| Formula | Symmetry | Case | Functional | Remark | Result | measured |
|---|---|---|---|---|---|---|
| S1 Se1 W1 | P-3m1, trigonal | atomically thin sheet, 1 layer | DFT-HSE06 | - | computed band gap 2.40 eV | S1 Se1 W1 (P3m1): optical gap 1.9 eV (film, 1 layer, 0 K, photoluminescence) |
| Mg2 S1 Se6 Si1 | R3, rhombohedral | atomically thin sheet, 3 layers | PBE+D3(BJ) | - | mean distance to the nearest neighbour 2.332 Å; height between the outermost atoms 16.67 Å; mean spacing of the layers 6.607 Å | - |
| rock-salt ZrN | - | - | PW91 | - | density of states within about 0.2 eV of the Fermi level 0.320 states/eV per atom; mean Fermi velocity 10.57 10⁵ m/s | - |
| ordered Sc0.5Al0.5N | P3m1, trigonal | (11-20) surface plane, 10.0 Å film | WC | doubtful: it includes the strain energy of another functional's geometry | surface energy 1.52 J/m2 | - |
| CsKNaScF6 | Pmmm | - | DFT (LDA) | doubtful: the cell and its end members may not have kept one structure | energy of mixing from K2NaScF6 and Cs2NaScF6 in the P4/mmm structure 0.999 meV/atom | - |
| Ge2 N2 O1 | Cmc2_1, orthorhombic | (010) surface plane, 5.8 Å film | DFT-PBEsol | - | computed smallest direct gap 1.500 eV | - |
| ordered Ge0.4Sn0.6 | C2/m, monoclinic | As-for-Ge substitution (site 1 of 2), 1 in 12 | DFT-r2SCAN | - | density of states within about 0.4 eV of the Fermi level 0.181 states/eV per atom | - |
| InS | P63/mmc | sheet, 3 layers | PBEsol+D3 | - | computed smallest direct gap 1.117 eV | bulk InS (orthorhombic, Pnnm): smallest direct gap 2.58 eV (single crystal, 10 K, optical absorption) |
| SrAlSi | P-6m2 | (11-20) surface, 10.6 Å film | DFT-r2SCAN | - | work function 3.68 eV | - |
| Ge4 Ti1 V1 | F222, orthorhombic | (110) surface plane, 8.6 Å film | rSCAN | - | magnetic moment 0.22 μB/atom | - |
| ordered Al0.5In0.25Ga0.25Te | I222, orthorhombic | - | DFT-PBEsol | - | density 5.674 g/cm³; mean distance to the nearest neighbour 2.811 Å; lattice constant a 6.604 Å; lattice constant b 8.141 Å; lattice constant c 8.153 Å; mean distance from In to its 4 nearest neighbours 3.359 Å | - |
| S2 Ta1 | - | Bi-for-Ta substitution in a sheet, under +4% of biaxial strain in its plane, 1 in 12 | DFT-PBE | - | substitution energy 2.57 eV | - |
| 2H-NbS2 | - | atomically thin sheet, 4 layers | PBE+D3(BJ) | - | density of states within about 0.2 eV of the Fermi level 0.855 states/eV per atom | - |
| Ba1 O6 Ru1 Sr1 Zr1 | Cm, monoclinic | - | DFT-PBE | - | density 6.163 g/cm³; mean distance to the nearest neighbour 2.172 Å; lattice constant a 10.80 Å; lattice constant b 3.275 Å; lattice constant c 7.822 Å; β of the conventional cell 90.46 ° | - |
| BiIn2SbTe6 | - | sheet | DFT-r2SCAN | doubtful | ionization potential 5.31 eV | - |
| Sb2Te3 | Pnma | neutral Sb interstitial, 40-atom cell, Sb-rich | PBE+D3(BJ) | - | formation energy 1.49 eV | - |
| In1 N3 Sc2 | P-3m1, trigonal | O-for-N substitution (next to 6 Sc), 1 in 12 | DFT (LDA) | doubtful: it includes the strain energy of another functional's geometry | substitution energy -2.41 eV | - |
| B2 V1 | Cmmm, orthorhombic | - | DFT-PBEsol | - | density 5.233 g/cm³; mean distance to the nearest neighbour 1.908 Å; mean distance from V to its 12 nearest neighbours 2.280 Å | B2 V1 (P6/mmm): density 5 g/cm³ (specific gravity) |
| ordered Hf0.25Ti0.75N | R-3m, rhombohedral | neutral Hf vacancy, 32-atom cell | vdW-DF-cx | - | density of states within about 0.4 eV of the Fermi level 0.365 states/eV per atom | - |
| β-Si3N4 | P6_3/m, hexagonal | C-for-N substitution (site 2 of 2), 1 in 16 | DFT-PBEsol | - | net spin moment of the cell 1 μB; largest spin moment on one atom 0.373 μB | - |
| Ga4SeS3 | P3m1 | neutral S vacancy (site 2 of 3), under -2.4% of biaxial strain in the (0001) plane, 32-atom cell | PBE+D3(BJ) | - | mean outward shift of the defect site's first shell of neighbours -0.201 Å; largest shift of a host atom 0.205 Å | - |
| C15 SrIr2 | - | - | DFT-PBE | - | density of states within about 0.4 eV of the Fermi level 1.002 states/eV per atom | - |
| GeSi3O8 | Immm | neutral Si vacancy (site 1 of 2), 36-atom cell | DFT-PBE | doubtful | net spin moment of the cell 0.273 μB; largest spin moment on one atom 0.035 μB | - |
| ordered GaTe0.5Se0.5 | R3m, rhombohedral | atomically thin sheet, 3 layers | HSE06@PBE | doubtful | ionization potential 4.80 eV | - |